Experiment gives Cu3VO4 (I-42m) an optical gap of 1.17 eV (roughly, at an unstated temperature, by diffuse reflectance, on a powder). When tetragonal copper(I) orthovanadate (Cu₃VO₄) in I4̄2m, tetragonal is calculated with HSEsol, the computed bandgap is 1.74 eV.
Experimentally, Sr2CaMoO6 (P21/c) has a band gap of 2.7 eV (powder, diffuse reflectance). We ran PBE on cubic Sr₂CaMoO₆ in Fm3̄m, cubic and found that its computed Eg (direct) is 2.128 eV.